[vdW-DF3-opt1] rhombohedral Al4C3: calculated smallest direct gap = 2.061 eV
[r2SCAN] MgPbSnS3 [P3m1]: calculated smallest direct gap = 0.812 eV
[HSE06] HfN2OTi [I4mm], under biaxial strain of +1.6% in the (110) plane, other dimensions fixed: calculated smallest direct gap = 2.455 eV
[r2SCAN] Cd3Mg3Se2Te4 [P3m1], under biaxial strain of +1% in the (0001) plane, other dimensions fixed: calculated smallest direct gap = 1.475 eV
[B3LYP] CdPb3Se2Te2 [R3m]: calculated smallest direct gap = 1.477 eV
[PBEsol] AlAs3In3P [R3m], uniaxial [1-100] strain of +3%, laterally clamped (remark: doubtful: the gap is so narrow that the bands may be crossed or inverted): calculated smallest direct gap = 0.035 eV
[HSE06] chalcopyrite P2SnZn: calculated smallest direct gap = 1.700 eV; vs experiment: band gap 1.66 eV (chalcopyrite, at Γ)
[r2SCAN] Sr2P2O7 [C2/m], +3.38% shear strain between [001] and [010]: calculated smallest direct gap = 5.815 eV
[AM05] F2Li [P-1]: calculated smallest direct gap = 2.594 eV
[HSEsol] RbBiSeTe [R3m]: calculated smallest direct gap = 1.919 eV
[r2SCAN+SOC] CaLi4P2 [R-3m]: calculated smallest direct gap = 2.480 eV
[HSE06] wolframite InO4Ta: calculated smallest direct gap = 5.452 eV
[HSE12] Ba2O4Pb [Pbam]: calculated smallest direct gap = 3.366 eV
[HISS] BiSb3S2Te4 [R3m]: calculated smallest direct gap = 0.983 eV
[M08-HX] BeCd3S4 [P-43m], (001) plane strained biaxially by -0.5%: calculated smallest direct gap = 4.876 eV
[HSE06] Ge3Pb3S2Se2Te2 [Cm], lattice fixed to that of Sn3Ge3S2Se2Te2 (remark: doubtful: it relaxed to a cell whose proportions differ from the given one's by over 8%): calculated smallest direct gap = 1.255 eV
[HSE06] fluorite CeO2, -1.5% axial strain in the [001] direction: calculated smallest direct gap = 3.655 eV; vs experiment: unstrained CeO2 (cubic fluorite, Fm-3m): smallest direct gap 3.27 eV (powder, UV-vis absorption)
[r2SCAN0] FrO2Sc [I-42d]: calculated smallest direct gap = 5.813 eV
[HSE06] RaB2H6 [R3m]: calculated smallest direct gap = 5.050 eV, hole mass (harmonic mean over directions) = 1.204 m_e
[HSE06] AgS3SrY [Cmcm]: calculated smallest direct gap = 2.892 eV
[HSE06] Al2GaN3 [P-3m1], uniaxial [11-20] strain of +2%, laterally clamped: calculated smallest direct gap = 5.346 eV; vs experiment: Al2GaN3 (alloy, P63mc): band gap 4.87 eV (film, optical transmittance and reflectance)
[r2SCAN] YCd2SbO6 [R3], on the lattice of YCd2BiO6: calculated smallest direct gap = 2.198 eV
[HSE06] NbO4Rb3 [I4/mmm]: calculated smallest direct gap = 1.038 eV
[HSE06] Si4GeSn3 [Pmm2], at 2 GPa: calculated smallest direct gap = 0.499 eV
[HSE06] corundum-type In2O3, (11-20) plane strained biaxially by -1.5%: calculated smallest direct gap = 2.805 eV; vs experiment: unstrained In2O3 (cubic, Ia-3): band gap 2.8 eV
[HSE06] Zn2PN3 [Cmc21]: calculated smallest direct gap = 4.971 eV
[mBEEF] K2Na2OSe [P4mm]: calculated smallest direct gap = 2.646 eV
[HSE06] Bi2CaO6Zr [R3], under an applied pressure of 6 GPa: calculated smallest direct gap = 4.307 eV
[HSE06] MgSSeZn [Pmm2], under an applied pressure of 1 GPa: calculated smallest direct gap = 3.242 eV
[HSE06] F2Ga2MoO8W [P-4m2], +1.6% axial strain in the [100] direction: calculated smallest direct gap = 4.885 eV, energy relative to the unstrained cell = 1.868 meV/atom, uniaxial stress, positive in tension = 2.864 GPa
[HSE06] ordered Si0.5Sn0.25Ge0.25 [Cc], +2% axial strain in the [001] direction: calculated smallest direct gap = 1.084 eV, energy relative to the unstrained cell = 3.873 meV/atom, uniaxial stress, positive in tension = 2.591 GPa
[rev-vdW-DF2] GeP3SbSiZn2 [P1]: calculated smallest direct gap = 0.851 eV